DFT results

Nb3BC3 in Imm2 / GGA-PBEsol / cell volume per atom: 10.4 A^3/atom
C12H16NiO2Se8 in P-1 / rVV10 / cell volume per atom: 13.3 A^3/atom
NiAl4 in I4/m, +1.2% isotropic strain within the (001) plane / HSE / cell volume per atom: 14.6 A^3/atom
CaYPd4Si2P2 in P4mm, uniaxial strain ∥ [110]: +1% / r²SCAN / cell volume per atom: 16.9 A^3/atom
ZrSeS in P-4m2, uniaxial strain ∥ [100]: +1% / GFN1-xTB (tight binding) / cell volume per atom: 25.5 A^3/atom
Al4NP2Sb in Amm2, Pm order with 62% unlike pairs / GGA-PBEsol / cell volume per atom: 19.1 A^3/atom
GeSb4Se7 in P-3m1 / r²SCAN+rVV10 / cell volume per atom: 26.3 A^3/atom
Cd4SnSTe2Se2 in C2/m / GGA-PBEsol / cell volume per atom: 24.4 A^3/atom
Si3Ge5 in P-43m / r²SCAN / cell volume per atom: 21.7 A^3/atom
Ba3Ti2O7 in Imm2, -3% isotropic strain within the (010) plane / PET-MAD-S 1.6+D3(BJ) (machine-learned potential) / cell volume per atom: 13.6 A^3/atom
BaMgNi5P2 in P4/mmm, uniaxial strain ∥ [110]: -0.5% / PET-MAD-S 1.6 (machine-learned potential) / cell volume per atom: 15.6 A^3/atom
C4H5BrClN3 in P-1 / r²SCAN+D3(BJ) / cell volume per atom: 11.8 A^3/atom [experiment: volume = 11.97 Å³/atom (158 K, diffraction)]